Simulation summary

Mo2 Pt5 Rh5 (#12)
functional: r²SCAN
shear modulus μ: 137 GPa
Young's modulus (Y): 353 GPa
Poisson coefficient: 0.29
volumetric mass density: 16 g/cc
modulus of hydrostatic compression: 280 GPa
universal anisotropy factor A_U: 0.29

Pt1 Rh1 Sn2 (#26)
functional: r²SCAN
shear modulus μ: 46.8 GPa
Young's modulus (Y): 124 GPa
Poisson coefficient: 0.33
volumetric mass density: 11.6 g/cc
modulus of hydrostatic compression: 103 GPa
universal anisotropy factor A_U: 2.4

CsTiBr3 (C2/m)
functional: r2SCAN+U+rVV10
shear modulus μ: 7.5 GPa
Young's modulus (Y): 19.8 GPa
Poisson coefficient: 0.32
volumetric mass density: 4.33 g/cc
modulus of hydrostatic compression: 18.4 GPa
universal anisotropy factor A_U: 3.1

Al1 F5 Mg1 (#71)
functional: r²SCAN
shear modulus μ: 51.5 GPa
Young's modulus (Y): 134 GPa
Poisson coefficient: 0.30
volumetric mass density: 3.07 g/cc
modulus of hydrostatic compression: 107 GPa
universal anisotropy factor A_U: 3.3

Rh1 Sr2 Zn1 (#160)
functional: r2SCAN+rVV10
shear modulus μ: 10.7 GPa
Young's modulus (Y): 28.4 GPa
Poisson coefficient: 0.33
volumetric mass density: 4.48 g/cc
modulus of hydrostatic compression: 24.4 GPa
universal anisotropy factor A_U: 2.7

Rh3 Sn1 (#139)
functional: r²SCAN
shear modulus μ: 86.1 GPa
Young's modulus (Y): 229 GPa
Poisson coefficient: 0.33
volumetric mass density: 11.7 g/cc
modulus of hydrostatic compression: 222 GPa
universal anisotropy factor A_U: 0.31

Al2 C3 Th2 (#58)
functional: r²SCAN
shear modulus μ: 111 GPa
Young's modulus (Y): 268 GPa
Poisson coefficient: 0.20
volumetric mass density: 8.32 g/cc
modulus of hydrostatic compression: 149 GPa
universal anisotropy factor A_U: 0.02

CaAuAl4 (Cmcm)
functional: r²SCAN
shear modulus μ: 49.4 GPa
Young's modulus (Y): 123 GPa
Poisson coefficient: 0.24
volumetric mass density: 4.98 g/cc
modulus of hydrostatic compression: 79.7 GPa
universal anisotropy factor A_U: 0.39

FePd3 (R-3m)
functional: r²SCAN
shear modulus μ: 61.3 GPa
Young's modulus (Y): 165 GPa
Poisson coefficient: 0.35
volumetric mass density: 10.8 g/cc
modulus of hydrostatic compression: 178 GPa
universal anisotropy factor A_U: 1.0
measured: FePd3 (atomically ordered cubic (Cu3Au type), Pm-3m): bulk modulus 188 GPa (single crystal, high-pressure single-crystal neutron diffraction)

Be1 O4 Zn3 (#121)
functional: r²SCAN
shear modulus μ: 61.4 GPa
Young's modulus (Y): 164 GPa
Poisson coefficient: 0.34
volumetric mass density: 5.42 g/cc
modulus of hydrostatic compression: 166 GPa
universal anisotropy factor A_U: 1.1

wurtzite GeSi
functional: r²SCAN
shear modulus μ: 63.6 GPa
Young's modulus (Y): 152 GPa
Poisson coefficient: 0.20
volumetric mass density: 3.93 g/cc
modulus of hydrostatic compression: 84.2 GPa
universal anisotropy factor A_U: 0.21

N1 Ni2 Ru1 Zn1 (#123)
functional: r²SCAN
shear modulus μ: 95.7 GPa
Young's modulus (Y): 252 GPa
Poisson coefficient: 0.32
volumetric mass density: 8.89 g/cc
modulus of hydrostatic compression: 230 GPa
universal anisotropy factor A_U: 0.32

orthorhombic SrCuO2
functional: r²SCAN
shear modulus μ: 48.5 GPa
Young's modulus (Y): 125 GPa
Poisson coefficient: 0.29
volumetric mass density: 5.34 g/cc
modulus of hydrostatic compression: 91.5 GPa
universal anisotropy factor A_U: 1.7
measured: density 5.32 g/cm³ (single crystal, X-ray density)

BaTm2Te4 (Pnma)
functional: r2SCAN+rVV10
shear modulus μ: 24.9 GPa
Young's modulus (Y): 63.3 GPa
Poisson coefficient: 0.27
volumetric mass density: 6.83 g/cc
modulus of hydrostatic compression: 46.3 GPa
universal anisotropy factor A_U: 0.10

C12H16CuN2O8 (P-1)
functional: r2SCAN+rVV10
shear modulus μ: 9.0 GPa
Young's modulus (Y): 24.6 GPa
Poisson coefficient: 0.36
volumetric mass density: 1.90 g/cc
modulus of hydrostatic compression: 20.2 GPa
universal anisotropy factor A_U: 12

Ni8In2P (P4/mmm)
functional: r²SCAN
shear modulus μ: 75.3 GPa
Young's modulus (Y): 199 GPa
Poisson coefficient: 0.32
volumetric mass density: 8.95 g/cc
modulus of hydrostatic compression: 182 GPa
universal anisotropy factor A_U: 0.50